When trigonal Al3P2As in P3m1 (biaxially strained by -2.4% in the (0001) plane) is calculated with PBEsol, the lowest optical phonon at the zone centre (negative if imaginary) is 71.42 cm⁻¹ and the mean electronic relative permittivity is 8.679. When unstrained BiI (C2/m) is measured, the volume is 39.78 Å³/atom (diffraction). When β-bismuth monoiodide in C2/m (+2% strain applied along the [100] axis) is calculated with PET-OMat-S+D3(BJ) (machine-learned potential), the volume is 39.7 Å³/atom.